Computed values

Calculations on Zr2Ti3Ir in R-3m with LDA yield an average DOS within approximately ±0.2 eV of the Fermi level of 1.123 states/eV per atom.
When Ca3NP (Pm-3m) is measured, the volume is 21.16 Å³/atom (diffraction). With PET-MAD-S 1.6 (machine-learned potential), we obtain for Ca<sub>3</sub>NP in P6<sub>3</sub>/mmc, #194 a cell volume per atom of 21.2 Å3/atom.
Calculations on AuIrSe<sub>2</sub> in R-3m, #166 with PET-OMat-S (machine-learned potential) (remark: without LO-TO splitting) yield a highest phonon wavenumber at q = 0 (without LO–TO splitting) of 267 cm⁻¹.
With rVV10, we obtain for La4Ge2Br3Cl in Cm a calculated VBM–CBM gap of 0.34 eV.